Relaxed structures from a DFT study of Bi on As's site in InAs (F-43m)

They can include metastable forms and reference structures, such as a clean host or a free molecule. Learned potentials proposed many of the starting structures, and made any amorphous part.

A periodic cell (As26BiIn27), relaxed in r2SCAN+rVV10 with forces of up to 0.13 eV/Å left:
54
Lattice="9.1235 0 -9.1235 0 9.1235 -9.1235 9.1235 9.1235 0" pbc="T T T"
Bi 10.648 10.645 -16.728
As 13.71 13.709 -16.714
As 16.704 16.705 -16.718
As 10.635 7.584 -13.664
As 7.579 10.636 -13.662
As 13.709 10.655 -13.664
As 10.658 13.706 -13.667
As 16.729 13.687 -13.684
As 13.684 16.729 -13.685
In 6.084 6.089 -12.165
In 12.163 6.085 -12.165
In 9.127 9.132 -12.158
In 15.209 9.128 -12.162
In 12.164 12.166 -12.157
As 10.634 4.58 -10.668
As 4.586 10.638 -10.67
As 16.709 10.654 -10.665
As 10.651 16.703 -10.669
As 7.602 7.605 -10.646
As 13.687 7.599 -10.649
As 10.644 10.644 -10.639
As 7.601 13.689 -10.647
As 13.686 13.687 -10.645
In 6.081 3.043 -9.121
In 3.04 6.083 -9.12
In 9.129 6.093 -9.126
In 15.209 6.087 -9.123
In 6.088 9.131 -9.121
In 12.171 9.123 -9.127
In 9.121 12.173 -9.126
As 7.585 4.585 -7.618
As 4.584 7.582 -7.612
As 10.643 7.607 -7.606
As 7.607 10.644 -7.605
As 13.682 10.644 -7.605
As 10.645 13.681 -7.604
In 6.078 0.008 -6.082
In 3.049 3.049 -6.078
In 0.006 6.082 -6.085
In 6.086 6.086 -6.085
In 12.165 6.095 -6.085
In 9.118 9.12 -6.08
In 6.093 12.166 -6.082
In 9.034 3.136 -5.991
In 3.138 9.036 -5.985
As 4.564 4.568 -4.562
As 7.6 7.599 -4.559
As 10.644 10.641 -4.572
In 3.039 0.009 -3.044
In 6.084 3.05 -3.042
In 9.127 6.082 -3.044
In 9.131 12.162 -3.049
In 3.139 3.14 -0.089
In 9.034 9.034 -0.09

A periodic cell (As26BiIn27, charge +2), relaxed in r2SCAN+rVV10 with forces of up to 0.17 eV/Å left:
54
Lattice="9.1235 0 -9.1235 0 9.1235 -9.1235 9.1235 9.1235 0" pbc="T T T"
Bi 10.653 10.668 -16.73
As 13.729 13.717 -16.706
As 16.72 16.699 -16.716
As 10.631 7.567 -13.677
As 7.594 10.62 -13.686
As 13.715 10.642 -13.667
As 10.674 13.704 -13.66
As 16.722 13.675 -13.693
As 13.687 16.733 -13.687
In 9.133 9.131 -12.162
In 12.165 12.155 -12.158
In 9.127 15.216 -12.155
In 15.199 15.209 -12.18
As 10.611 4.585 -10.695
As 7.583 7.603 -10.666
As 13.699 7.576 -10.66
As 4.567 10.62 -10.656
As 16.711 10.639 -10.67
As 7.611 13.658 -10.65
As 13.683 13.674 -10.657
As 10.659 16.697 -10.661
As 10.65 10.621 -10.646
In 9.108 6.112 -9.142
In 6.088 9.134 -9.117
In 12.173 9.105 -9.142
In 9.13 12.155 -9.131
In 15.187 12.151 -9.137
In 12.164 15.196 -9.124
As 7.556 4.582 -7.644
As 4.573 7.573 -7.62
As 10.638 7.586 -7.62
As 7.611 10.626 -7.606
As 13.671 10.622 -7.622
As 10.643 13.661 -7.616
In 6.068 6.097 -6.08
In 12.168 6.117 -6.086
In 9.12 9.111 -6.09
In 15.198 9.137 -6.104
In 6.096 12.159 -6.091
In 12.159 12.156 -6.098
In 9.134 15.192 -6.094
In 9.011 3.215 -5.983
In 3.133 9.051 -5.988
As 4.555 4.534 -4.58
As 7.605 7.575 -4.565
As 10.635 10.624 -4.583
In 3.056 6.093 -3.064
In 12.151 9.14 -3.053
In 9.122 12.155 -3.066
In 6.08 3.061 -3.05
In 6.097 9.126 -3.05
In 3.156 3.228 -0.119
In 9.048 9.055 -0.088
In 6.112 6.099 -0.013

A periodic cell (As26BiIn27, charge +2, atomic moments summing to 1.3 μB), relaxed in r2SCAN+rVV10:
54
Lattice="9.1235 0 -9.1235 0 9.1235 -9.1235 9.1235 9.1235 0" pbc="T T T"
Bi 10.643 10.633 -16.731
As 13.719 13.711 -16.697
As 16.706 16.702 -16.711
As 10.625 7.578 -13.667
As 7.573 10.619 -13.658
As 10.678 13.708 -13.657
As 16.728 13.691 -13.684
As 13.691 16.725 -13.68
As 13.73 10.668 -13.644
In 6.083 6.087 -12.166
In 9.129 9.132 -12.143
In 12.167 12.165 -12.137
As 10.618 4.577 -10.674
As 4.588 10.621 -10.677
As 16.691 10.662 -10.681
As 10.659 16.701 -10.666
As 7.599 7.597 -10.648
As 13.682 7.597 -10.641
As 10.645 10.64 -10.638
As 7.608 13.682 -10.643
As 13.687 13.691 -10.643
In 9.129 6.107 -9.121
In 6.102 9.134 -9.12
In 12.163 9.126 -9.124
In 9.124 12.165 -9.124
In 15.18 12.161 -9.125
In 12.154 15.196 -9.119
As 7.577 4.576 -7.633
As 4.58 7.578 -7.624
As 10.645 7.603 -7.604
As 7.61 10.639 -7.605
As 13.676 10.637 -7.606
As 10.642 13.671 -7.607
In 6.082 6.088 -6.067
In 12.168 6.113 -6.084
In 9.126 9.126 -6.087
In 15.188 9.133 -6.09
In 6.113 12.166 -6.083
In 12.16 12.164 -6.089
In 9.131 15.196 -6.094
In 8.997 3.189 -5.935
In 3.191 9.029 -5.929
As 4.553 4.554 -4.572
As 7.61 7.595 -4.569
As 10.642 10.638 -4.573
In 12.157 9.133 -3.061
In 9.125 12.162 -3.069
In 6.083 3.072 -3.04
In 3.057 6.09 -3.043
In 9.118 6.089 -3.039
In 6.089 9.109 -3.04
In 3.186 3.191 -0.127
In 8.987 9.026 -0.14
In 6.091 6.092 -0.012

A periodic cell (As26BiIn27, charge +1, atomic moments summing to 0.6 μB), relaxed in r2SCAN+rVV10 with forces of up to 0.14 eV/Å left:
54
Lattice="9.1235 0 -9.1235 0 9.1235 -9.1235 9.1235 9.1235 0" pbc="T T T"
Bi 10.645 10.636 -16.728
As 13.712 13.705 -16.706
As 16.704 16.699 -16.717
As 10.634 7.577 -13.664
As 7.584 10.623 -13.668
As 13.71 10.653 -13.662
As 10.664 13.704 -13.661
As 16.728 13.684 -13.684
As 13.688 16.727 -13.684
In 6.085 6.089 -12.164
In 12.168 6.091 -12.165
In 9.133 9.133 -12.153
In 15.209 9.131 -12.162
In 12.166 12.166 -12.153
As 10.628 4.577 -10.67
As 4.578 10.622 -10.665
As 16.708 10.651 -10.667
As 10.654 16.7 -10.668
As 7.602 7.601 -10.647
As 13.688 7.596 -10.647
As 10.645 10.641 -10.637
As 7.602 13.679 -10.645
As 13.688 13.683 -10.645
In 3.04 6.083 -9.121
In 9.13 6.102 -9.123
In 6.093 9.132 -9.116
In 12.17 9.126 -9.126
In 9.125 12.173 -9.122
In 15.201 12.166 -9.122
As 7.583 4.58 -7.622
As 4.584 7.576 -7.614
As 10.644 7.605 -7.605
As 7.609 10.64 -7.604
As 13.678 10.643 -7.607
As 10.645 13.68 -7.605
In 3.045 3.052 -6.082
In 0.006 6.082 -6.086
In 6.086 6.091 -6.082
In 12.165 6.105 -6.083
In 9.12 9.125 -6.08
In 15.196 9.135 -6.092
In 6.098 12.165 -6.081
In 9.031 3.164 -5.982
In 3.143 9.04 -5.98
As 4.563 4.56 -4.565
As 7.601 7.595 -4.56
As 10.643 10.641 -4.575
In 12.155 9.134 -3.054
In 9.129 12.163 -3.053
In 6.081 3.059 -3.042
In 9.122 6.089 -3.039
In 3.144 3.167 -0.095
In 9.028 9.036 -0.097
In 6.086 6.091 -0.004

A periodic cell (As63BiIn64, charge +2), relaxed in r2SCAN+rVV10:
128
Lattice="-12.1647 0 12.1647 0 12.1647 12.1647 -12.1647 12.1647 0" pbc="T T T"
In -9.126 9.129 0.008
In -3.045 0.019 3.032
In -6.088 3.051 3.042
In -9.122 6.088 3.044
In -12.158 9.128 3.04
In -6.068 9.115 3.051
In -0.109 3.201 3.151
In -9.015 12.079 3.156
As -4.562 4.561 4.561
As -7.6 7.599 4.567
As -10.646 10.615 4.598
As -13.704 13.686 4.583
In -6.087 0.01 6.08
In -9.124 3.051 6.079
In -3.055 3.057 6.099
In -12.168 6.089 6.081
In -6.081 6.087 6.085
In -15.205 9.138 6.082
In -9.116 9.115 6.101
In -12.154 12.182 6.091
In -9.122 15.212 6.096
As -7.605 4.562 7.605
As -10.658 7.611 7.6
As -4.561 7.6 7.605
As -7.598 10.643 7.605
As -13.687 10.655 7.601
As -16.727 13.677 7.605
As -10.64 13.689 7.613
As -13.683 16.727 7.605
In -9.135 0.02 9.122
In -6.068 3.058 9.111
In -15.211 6.096 9.121
In -9.121 6.12 9.098
In -3.041 6.088 9.125
In -18.25 9.138 9.127
In -12.168 9.142 9.122
In -6.08 9.132 9.125
In -0.005 9.116 9.112
In -15.203 12.174 9.131
In -9.118 12.168 9.127
In -12.164 15.216 9.13
As -10.661 4.611 10.605
As -13.695 7.619 10.637
As -7.601 7.604 10.644
As -10.644 10.647 10.645
As -4.559 10.643 10.644
As -16.734 10.656 10.647
As -19.749 13.688 10.629
As -13.683 13.688 10.648
As -7.601 13.687 10.644
As -16.726 16.727 10.649
As -10.642 16.729 10.647
As -13.686 19.764 10.644
In -9.014 3.206 12.059
In -0.103 12.079 12.061
In -18.251 6.089 12.163
In -12.172 6.118 12.161
In -6.052 6.124 12.164
In -15.211 9.143 12.164
In -9.121 9.136 12.162
In -3.052 9.117 12.161
In -18.243 12.184 12.18
In -12.164 12.173 12.167
In -6.085 12.168 12.161
In -15.201 15.216 12.168
In -9.123 15.212 12.166
In -3.054 15.21 12.164
In -12.165 18.253 12.165
As -13.727 4.609 13.67
As -16.732 7.611 13.674
As -10.646 7.614 13.685
As -19.736 10.616 13.687
As -13.687 10.648 13.687
As -7.603 10.647 13.686
Bi -22.804 13.703 13.69
As -16.718 13.691 13.692
As -10.644 13.687 13.686
As -4.57 13.689 13.683
As -13.684 16.73 13.689
As -7.604 16.728 13.685
As -19.724 16.778 13.704
As -16.719 19.778 13.702
As -10.643 19.765 13.687
As -13.714 22.781 13.692
In -15.234 6.12 15.21
In -9.121 6.12 15.211
In -12.169 9.137 15.21
In -6.079 9.143 15.21
In -15.204 12.169 15.213
In -9.126 12.173 15.205
In -18.235 15.213 15.21
In -12.165 15.212 15.207
In -15.201 18.255 15.212
As -13.687 7.603 16.729
As -16.726 10.643 16.732
As -10.645 10.647 16.728
As -13.686 13.688 16.729
As -7.606 13.688 16.726
As -16.725 16.734 16.732
As -10.646 16.729 16.727
As -19.761 19.785 16.735
As -13.684 19.773 16.729
As -16.722 22.821 16.728
As -19.727 13.697 16.769
As -22.793 16.775 16.769
In -12.17 12.169 18.246
In -15.204 15.217 18.247
In -12.167 6.121 18.277
In -15.206 9.131 18.25
In -9.121 9.144 18.253
In -18.223 12.171 18.272
In -18.246 18.261 18.25
As -13.687 10.643 19.77
As -16.724 13.698 19.771
As -10.648 13.69 19.762
As -19.765 16.733 19.77
As -13.689 16.734 19.769
As -22.795 19.776 19.775
As -16.729 19.78 19.768
As -19.769 22.822 19.775
In -15.224 12.171 21.271
In -18.249 15.216 21.29
In -12.167 15.212 21.278
In -21.284 18.254 21.294
As -13.72 13.696 22.775
As -16.728 16.732 22.807
As -19.767 19.773 22.811
As -22.804 22.779 22.78

A periodic cell (As63BiIn64, charge +1, atomic moments summing to 0.6 μB), relaxed in r2SCAN+rVV10:
128
Lattice="-12.1647 0 12.1647 0 12.1647 12.1647 -12.1647 12.1647 0" pbc="T T T"
In -9.127 9.123 0.003
In -6.085 3.046 3.041
In -9.123 6.084 3.042
In -12.161 9.123 3.038
In -6.063 9.105 3.045
In -0.104 3.166 3.147
In -9.012 12.062 3.153
As -4.561 4.561 4.561
As -7.601 7.599 4.564
As -10.646 10.609 4.598
As -13.713 13.678 4.59
In -9.123 3.046 6.078
In -3.059 3.048 6.099
In -6.082 6.083 6.082
In -0.003 6.108 6.104
In -15.205 9.127 6.082
In -9.119 9.105 6.101
In -12.157 12.172 6.089
In -6.061 12.165 6.103
In -9.124 15.205 6.091
As -7.603 4.561 7.603
As -10.656 7.603 7.602
As -4.562 7.6 7.602
As -13.684 10.645 7.602
As -7.601 10.641 7.603
As -16.726 13.671 7.603
As -10.643 13.686 7.61
As -13.686 16.725 7.603
In -6.066 3.048 9.106
In -15.207 6.086 9.123
In -9.121 6.107 9.101
In -3.043 6.083 9.122
In -18.247 9.127 9.124
In -12.166 9.13 9.124
In -6.082 9.126 9.123
In -0.006 9.105 9.103
In -15.202 12.164 9.127
In -9.12 12.164 9.125
In -3.062 12.165 9.102
In -12.166 15.211 9.127
In -9.12 18.248 9.126
As -10.653 4.598 10.608
As -13.687 7.606 10.642
As -7.601 7.601 10.642
As -16.728 10.645 10.645
As -10.644 10.644 10.644
As -4.562 10.641 10.641
As -19.74 13.678 10.616
As -13.684 13.685 10.645
As -7.602 13.685 10.643
As -16.727 16.725 10.644
As -10.643 16.727 10.644
As -13.688 19.763 10.641
In -9.018 3.166 12.06
In -0.111 12.061 12.053
In -12.163 6.099 12.165
In -6.06 6.108 12.162
In -15.205 9.13 12.162
In -9.12 9.129 12.161
In -3.061 9.105 12.159
In -18.241 12.171 12.172
In -12.164 12.167 12.165
In -6.084 12.165 12.161
In -15.203 15.21 12.164
In -9.123 15.208 12.164
In -3.047 15.205 12.165
In -12.166 18.248 12.163
In -6.085 18.248 12.161
As -13.72 4.598 13.676
As -16.727 7.603 13.673
As -10.643 7.609 13.685
As -19.732 10.608 13.683
As -13.685 10.644 13.685
As -7.602 10.644 13.685
Bi -22.808 13.679 13.685
As -16.72 13.686 13.686
As -10.644 13.685 13.685
As -4.568 13.686 13.683
As -13.685 16.727 13.686
As -7.603 16.727 13.684
As -19.73 16.764 13.695
As -16.726 19.768 13.698
As -10.644 19.764 13.685
As -13.721 22.772 13.688
In -15.227 6.107 15.207
In -9.124 6.099 15.205
In -12.168 9.129 15.208
In -6.083 9.131 15.208
In -15.205 12.164 15.209
In -9.124 12.167 15.204
In -3.048 12.173 15.197
In -18.238 15.205 15.205
In -12.165 15.208 15.206
In -15.203 18.248 15.209
As -13.687 7.601 16.728
As -16.727 10.641 16.728
As -10.644 10.644 16.726
As -13.686 13.685 16.727
As -7.603 13.685 16.725
As -16.726 16.728 16.728
As -10.645 16.727 16.725
As -19.765 19.772 16.729
As -13.685 19.769 16.726
As -16.724 22.811 16.726
As -19.73 13.692 16.764
As -22.799 16.764 16.763
In -15.206 9.126 18.246
In -9.122 9.13 18.246
In -12.169 12.164 18.244
In -6.086 12.164 18.243
In -15.204 15.211 18.246
In -12.168 18.248 18.245
In -18.246 18.251 18.248
As -13.688 10.641 19.767
As -16.726 13.695 19.768
As -10.646 13.686 19.759
As -19.766 16.728 19.768
As -13.686 16.727 19.768
As -22.796 19.768 19.768
As -16.726 19.769 19.768
As -19.768 22.81 19.769
In -9.132 12.172 21.28
In -18.248 15.211 21.29
In -12.162 15.204 21.279
As -13.721 13.691 22.771
As -16.726 16.727 22.808
As -19.768 19.769 22.809
As -22.806 22.772 22.772

A periodic cell (As63BiIn64), relaxed in r2SCAN+rVV10:
128
Lattice="-12.1647 0 12.1647 0 12.1647 12.1647 -12.1647 12.1647 0" pbc="T T T"
In -9.126 9.121 0.004
In -3.044 0.004 3.039
In -6.082 3.043 3.043
In -9.122 6.082 3.043
In -3.059 6.102 3.04
In -12.161 9.121 3.039
In -6.062 9.104 3.043
In -0.104 3.146 3.146
In -9.016 12.058 3.149
As -4.561 4.564 4.563
As -7.601 7.604 4.564
As -10.647 10.611 4.598
As -13.72 13.683 4.598
In -9.121 3.044 6.082
In -3.061 3.044 6.103
In -6.083 6.082 6.081
In 0.001 6.101 6.101
In -15.206 9.124 6.083
In -9.122 9.104 6.103
In -3.04 9.124 6.082
In -12.161 12.169 6.087
In -6.062 12.165 6.102
In -9.127 15.203 6.087
As -7.601 4.564 7.603
As -10.655 7.603 7.604
As -4.561 7.603 7.603
As -13.684 10.645 7.603
As -7.6 10.643 7.603
As -16.726 13.674 7.603
As -10.644 13.685 7.608
As -13.686 16.729 7.603
In -9.126 0.004 9.121
In -6.061 3.043 9.103
In -15.205 6.082 9.124
In -9.123 6.101 9.105
In -3.04 6.082 9.124
In -18.247 9.124 9.124
In -12.168 9.125 9.125
In -6.082 9.124 9.124
In -0.001 9.103 9.103
In -15.204 12.162 9.125
In -9.121 12.163 9.124
In -3.058 12.165 9.106
In -12.167 15.209 9.124
In -6.083 15.209 9.125
In -9.12 18.246 9.125
As -10.648 4.595 10.611
As -13.684 7.602 10.645
As -7.6 7.602 10.643
As -16.727 10.645 10.645
As -10.644 10.644 10.644
As -4.56 10.643 10.643
As -19.731 13.682 10.609
As -13.685 13.685 10.644
As -7.602 13.685 10.644
As -16.726 16.729 10.643
As -10.643 16.727 10.644
As -13.686 19.768 10.643
In -9.016 3.147 12.06
In -0.105 12.057 12.06
In -12.16 6.087 12.167
In -6.061 6.103 12.165
In -15.204 9.125 12.161
In -9.121 9.124 12.162
In -3.06 9.104 12.164
In -18.243 12.168 12.168
In -12.164 12.165 12.165
In -6.082 12.163 12.163
In -15.205 15.208 12.163
In -9.123 15.206 12.165
In -3.044 15.202 12.168
In -12.166 18.247 12.163
In -6.083 18.246 12.162
As -13.718 4.596 13.68
As -16.725 7.603 13.674
As -10.643 7.607 13.685
As -19.732 10.609 13.683
As -13.685 10.644 13.686
As -7.602 10.644 13.685
Bi -22.806 13.685 13.686
As -16.722 13.685 13.685
As -10.643 13.686 13.686
As -4.565 13.685 13.686
As -13.685 16.727 13.686
As -7.602 16.727 13.686
As -19.731 16.762 13.691
As -16.725 19.768 13.698
As -10.644 19.764 13.686
As -13.72 22.774 13.69
In -9.126 6.087 15.203
In -12.166 9.124 15.208
In -6.083 9.126 15.209
In -15.206 12.163 15.208
In -9.123 12.165 15.206
In -18.242 15.203 15.203
In -12.165 15.206 15.206
In -15.204 18.246 15.21
As -13.686 7.602 16.728
As -16.726 10.643 16.729
As -10.643 10.644 16.727
As -13.685 13.685 16.727
As -7.602 13.685 16.727
As -16.726 16.726 16.727
As -10.644 16.727 16.727
As -19.767 19.767 16.726
As -13.684 19.769 16.727
As -16.725 22.81 16.726
As -19.733 13.69 16.761
As -22.803 16.76 16.761
In -9.12 9.126 18.246
In -12.166 12.162 18.247
In -6.084 12.162 18.246
In -15.204 15.209 18.247
In -18.247 18.247 18.247
In -12.167 18.246 18.246
As -13.687 10.642 19.768
As -16.725 13.695 19.769
As -10.643 13.685 19.762
As -19.767 16.726 19.767
As -13.684 16.726 19.769
As -22.797 19.768 19.767
As -16.726 19.767 19.768
As -19.768 22.81 19.769
In -12.16 15.202 21.283
As -13.716 13.69 22.776
As -16.724 16.726 22.81
As -19.768 19.768 22.81
As -22.805 22.774 22.774

A periodic cell (As26BiIn27, charge +1, net moment 1 μB), relaxed in HSE06:
54
Lattice="9.1235 0 -9.1235 0 9.1235 -9.1235 9.1235 9.1235 0" pbc="T T T"
Bi 10.646 10.626 -16.726
As 13.717 13.71 -16.707
As 16.704 16.698 -16.717
As 10.634 7.575 -13.662
As 7.587 10.622 -13.67
As 13.713 10.654 -13.658
As 10.665 13.709 -13.654
As 16.727 13.686 -13.684
As 13.689 16.726 -13.683
In 6.085 6.086 -12.165
In 9.135 9.13 -12.15
In 15.208 9.127 -12.164
In 12.168 12.165 -12.151
As 10.628 4.586 -10.677
As 4.578 10.622 -10.663
As 16.702 10.652 -10.672
As 10.655 16.697 -10.669
As 7.601 7.602 -10.647
As 13.688 7.598 -10.646
As 10.648 10.643 -10.638
As 7.605 13.677 -10.643
As 13.688 13.686 -10.646
In 9.128 6.103 -9.123
In 6.096 9.13 -9.114
In 12.17 9.126 -9.126
In 9.127 12.169 -9.121
In 15.197 12.164 -9.126
In 12.164 15.202 -9.122
As 7.574 4.586 -7.622
As 4.586 7.574 -7.615
As 10.646 7.605 -7.604
As 7.61 10.642 -7.601
As 13.681 10.643 -7.607
As 10.644 13.681 -7.605
In 3.041 3.046 -6.086
In 6.082 6.093 -6.075
In 12.165 6.104 -6.083
In 9.122 9.124 -6.081
In 15.194 9.13 -6.093
In 6.097 12.164 -6.08
In 9.128 15.202 -6.085
In 9.02 3.186 -5.974
In 3.156 9.027 -5.968
As 4.561 4.554 -4.566
As 7.603 7.598 -4.561
As 10.642 10.643 -4.572
In 12.154 9.13 -3.056
In 9.125 12.163 -3.054
In 6.083 3.062 -3.042
In 3.051 6.093 -3.045
In 9.118 6.091 -3.039
In 3.151 3.186 -0.106
In 9.015 9.024 -0.113
In 6.087 6.092 -0.007

A periodic cell (As26BiIn27), relaxed in HSE06:
54
Lattice="9.1235 0 -9.1235 0 9.1235 -9.1235 9.1235 9.1235 0" pbc="T T T"
Bi 10.648 10.645 -16.728
As 13.71 13.709 -16.714
As 16.704 16.705 -16.718
As 10.635 7.584 -13.664
As 7.579 10.636 -13.662
As 13.709 10.655 -13.664
As 10.658 13.706 -13.667
As 16.729 13.687 -13.684
As 13.684 16.729 -13.685
In 6.084 6.089 -12.165
In 12.163 6.085 -12.165
In 9.127 9.132 -12.158
In 15.209 9.128 -12.162
In 12.164 12.166 -12.157
As 10.634 4.58 -10.668
As 4.586 10.638 -10.67
As 16.709 10.654 -10.665
As 10.651 16.703 -10.669
As 7.602 7.605 -10.646
As 13.687 7.599 -10.649
As 10.644 10.644 -10.639
As 7.601 13.689 -10.647
As 13.686 13.687 -10.645
In 6.081 3.043 -9.121
In 3.04 6.083 -9.12
In 9.129 6.093 -9.126
In 15.209 6.087 -9.123
In 6.088 9.131 -9.121
In 12.171 9.123 -9.127
In 9.121 12.173 -9.126
As 7.585 4.585 -7.618
As 4.584 7.582 -7.612
As 10.643 7.607 -7.606
As 7.607 10.644 -7.605
As 13.682 10.644 -7.605
As 10.645 13.681 -7.604
In 6.078 0.008 -6.082
In 3.049 3.049 -6.078
In 0.006 6.082 -6.085
In 6.086 6.086 -6.085
In 12.165 6.095 -6.085
In 9.118 9.12 -6.08
In 6.093 12.166 -6.082
In 9.034 3.136 -5.991
In 3.138 9.036 -5.985
As 4.564 4.568 -4.562
As 7.6 7.599 -4.559
As 10.644 10.641 -4.572
In 3.039 0.009 -3.044
In 6.084 3.05 -3.042
In 9.127 6.082 -3.044
In 9.131 12.162 -3.049
In 3.139 3.14 -0.089
In 9.034 9.034 -0.09

A periodic cell (As26BiIn27, charge +2, net moment 2 μB), relaxed in HSE06:
54
Lattice="9.1235 0 -9.1235 0 9.1235 -9.1235 9.1235 9.1235 0" pbc="T T T"
Bi 10.638 10.615 -16.74
As 13.716 13.706 -16.693
As 16.71 16.709 -16.708
As 10.62 7.584 -13.673
As 7.574 10.609 -13.659
As 10.682 13.704 -13.659
As 16.729 13.694 -13.684
As 13.69 16.725 -13.681
As 13.732 10.677 -13.641
In 6.083 6.087 -12.166
In 9.133 9.133 -12.135
In 12.164 12.162 -12.129
As 10.614 4.571 -10.668
As 4.587 10.611 -10.674
As 16.689 10.671 -10.683
As 10.661 16.709 -10.661
As 7.6 7.596 -10.648
As 13.682 7.596 -10.64
As 10.645 10.641 -10.632
As 7.607 13.682 -10.643
As 13.687 13.695 -10.643
In 9.133 6.112 -9.119
In 6.111 9.135 -9.117
In 12.164 9.126 -9.123
In 9.125 12.167 -9.124
In 15.172 12.157 -9.125
In 12.149 15.191 -9.119
As 7.583 4.569 -7.639
As 4.572 7.587 -7.63
As 10.646 7.609 -7.604
As 7.616 10.641 -7.605
As 13.671 10.64 -7.605
As 10.642 13.671 -7.606
In 6.081 6.09 -6.068
In 12.165 6.116 -6.087
In 9.127 9.126 -6.087
In 15.182 9.132 -6.094
In 6.12 12.164 -6.086
In 12.16 12.165 -6.088
In 9.132 15.192 -6.098
In 8.991 3.189 -5.924
In 3.201 9.033 -5.917
As 4.555 4.556 -4.571
As 7.611 7.595 -4.568
As 10.643 10.639 -4.577
In 12.154 9.132 -3.067
In 9.127 12.159 -3.076
In 6.083 3.071 -3.04
In 3.056 6.09 -3.043
In 9.12 6.089 -3.037
In 6.089 9.107 -3.04
In 3.194 3.19 -0.132
In 8.978 9.029 -0.149
In 6.092 6.092 -0.01

A periodic cell (As26BiIn27, charge +2), relaxed in HSE06 with forces of up to 0.11 eV/Å left:
54
Lattice="9.1235 0 -9.1235 0 9.1235 -9.1235 9.1235 9.1235 0" pbc="T T T"
Bi 10.642 10.63 -16.73
As 13.72 13.706 -16.702
As 16.705 16.695 -16.72
As 10.64 7.566 -13.659
As 7.598 10.608 -13.679
As 13.72 10.655 -13.653
As 10.671 13.705 -13.652
As 16.728 13.689 -13.686
As 13.691 16.728 -13.681
In 6.084 6.09 -12.165
In 9.142 9.129 -12.147
In 12.17 12.165 -12.144
As 10.621 4.581 -10.677
As 4.568 10.609 -10.651
As 16.699 10.656 -10.675
As 10.652 16.694 -10.669
As 7.599 7.603 -10.649
As 13.689 7.59 -10.648
As 10.65 10.637 -10.636
As 7.606 13.666 -10.643
As 13.687 13.689 -10.643
In 3.037 6.085 -9.118
In 9.125 6.11 -9.124
In 6.098 9.131 -9.106
In 12.169 9.122 -9.127
In 9.129 12.168 -9.12
In 15.189 12.164 -9.126
As 7.573 4.579 -7.628
As 4.588 7.568 -7.61
As 10.645 7.598 -7.604
As 7.613 10.638 -7.6
As 13.675 10.637 -7.609
As 10.643 13.678 -7.605
In 0.008 6.085 -6.089
In 6.079 6.093 -6.072
In 12.167 6.112 -6.082
In 9.121 9.123 -6.082
In 15.191 9.131 -6.101
In 6.104 12.165 -6.079
In 12.16 12.168 -6.089
In 9.016 3.214 -5.97
In 3.159 9.039 -5.961
As 4.56 4.54 -4.567
As 7.602 7.589 -4.562
As 10.639 10.637 -4.574
In 12.148 9.131 -3.059
In 9.124 12.165 -3.062
In 6.083 3.066 -3.042
In 3.055 6.092 -3.045
In 9.115 6.095 -3.038
In 6.087 9.127 -3.04
In 3.151 3.215 -0.108
In 9.011 9.039 -0.118
In 6.09 6.095 -0.012

A periodic cell (As26BiIn27, charge +2), relaxed in DD-RSH-CAM:
54
Lattice="9.1235 0 -9.1235 0 9.1235 -9.1235 9.1235 9.1235 0" pbc="T T T"
Bi 10.653 10.653 -16.729
As 13.728 13.716 -16.705
As 16.716 16.696 -16.717
As 10.63 7.566 -13.675
As 7.596 10.615 -13.689
As 13.719 10.647 -13.662
As 10.674 13.709 -13.655
As 16.723 13.677 -13.692
As 13.69 16.73 -13.686
In 9.134 9.129 -12.161
In 12.167 12.156 -12.156
In 15.202 15.208 -12.177
As 10.614 4.588 -10.696
As 7.587 7.604 -10.663
As 13.695 7.581 -10.657
As 4.566 10.619 -10.659
As 16.703 10.645 -10.678
As 13.686 13.677 -10.657
As 10.661 16.691 -10.668
As 10.651 10.625 -10.646
As 7.611 13.66 -10.647
In 9.113 6.113 -9.141
In 6.09 9.133 -9.117
In 12.17 9.11 -9.139
In 9.13 12.154 -9.128
In 15.187 12.155 -9.139
In 12.164 15.192 -9.126
As 7.559 4.585 -7.644
As 4.578 7.568 -7.623
As 10.641 7.591 -7.618
As 7.611 10.628 -7.606
As 13.675 10.626 -7.621
As 10.643 13.665 -7.613
In 6.069 6.094 -6.078
In 12.167 6.117 -6.088
In 9.121 9.113 -6.09
In 15.195 9.132 -6.105
In 6.1 12.158 -6.089
In 12.159 12.154 -6.099
In 9.13 15.192 -6.093
In 9.004 3.229 -5.973
In 3.152 9.037 -5.973
As 4.555 4.533 -4.578
As 7.603 7.58 -4.567
As 10.636 10.629 -4.581
In 3.056 6.095 -3.063
In 12.15 9.135 -3.06
In 9.12 12.157 -3.068
In 6.084 3.062 -3.05
In 9.12 6.093 -3.035
In 6.091 9.123 -3.048
In 3.161 3.235 -0.126
In 9.026 9.037 -0.113
In 6.106 6.098 -0.017

A periodic cell (As26BiIn27, charge +1, net moment 1 μB), relaxed in DD-RSH-CAM:
54
Lattice="9.1235 0 -9.1235 0 9.1235 -9.1235 9.1235 9.1235 0" pbc="T T T"
Bi 10.647 10.629 -16.726
As 13.717 13.711 -16.705
As 16.704 16.698 -16.715
As 10.633 7.575 -13.662
As 7.587 10.621 -13.669
As 13.714 10.656 -13.657
As 10.666 13.71 -13.654
As 16.727 13.686 -13.684
As 13.689 16.727 -13.683
In 6.084 6.087 -12.165
In 9.134 9.131 -12.15
In 15.208 9.127 -12.164
In 12.168 12.164 -12.15
As 10.627 4.586 -10.677
As 4.578 10.621 -10.663
As 16.702 10.654 -10.672
As 10.656 16.697 -10.669
As 7.601 7.602 -10.647
As 13.688 7.598 -10.646
As 10.647 10.643 -10.637
As 7.605 13.677 -10.643
As 13.689 13.686 -10.646
In 9.128 6.104 -9.123
In 6.096 9.131 -9.114
In 12.17 9.125 -9.127
In 9.126 12.169 -9.122
In 15.197 12.164 -9.126
In 12.164 15.201 -9.122
As 7.574 4.587 -7.623
As 4.586 7.574 -7.616
As 10.645 7.606 -7.604
As 7.61 10.642 -7.601
As 13.68 10.643 -7.607
As 10.644 13.681 -7.605
In 3.042 3.047 -6.086
In 6.082 6.092 -6.076
In 12.165 6.105 -6.083
In 9.121 9.124 -6.081
In 15.194 9.13 -6.093
In 6.098 12.164 -6.08
In 9.128 15.202 -6.085
In 9.019 3.185 -5.972
In 3.156 9.026 -5.967
As 4.561 4.554 -4.565
As 7.602 7.598 -4.56
As 10.642 10.643 -4.572
In 12.154 9.13 -3.056
In 9.125 12.163 -3.054
In 6.083 3.06 -3.042
In 3.05 6.092 -3.045
In 9.118 6.09 -3.039
In 3.153 3.186 -0.107
In 9.014 9.023 -0.114
In 6.087 6.091 -0.007
